Computed values

Sn$_{3}$Ge$_{2}$C (No. 119) (+2% uniaxial strain along [001]) was studied in DFT-PBEsol (remark: without LO-TO splitting), where its highest-frequency Γ mode without LO–TO splitting equals 442 cm-1. alpha-WCl$_{6}$ was studied in r2SCAN+D3(BJ) (remark: without LO-TO splitting), where its highest-frequency Γ mode without LO–TO splitting equals 410 cm-1. Experiment gives it a highest zone-centre phonon of 409 cm⁻¹ (powder, 295 K, FT-Raman).